Pb2VOF6 (C2/c): calculated and measured properties

Volume: calculated: r²SCAN+U 14.71 Å³/atom | lab: 14.54 Å³/atom (100 K, diffraction)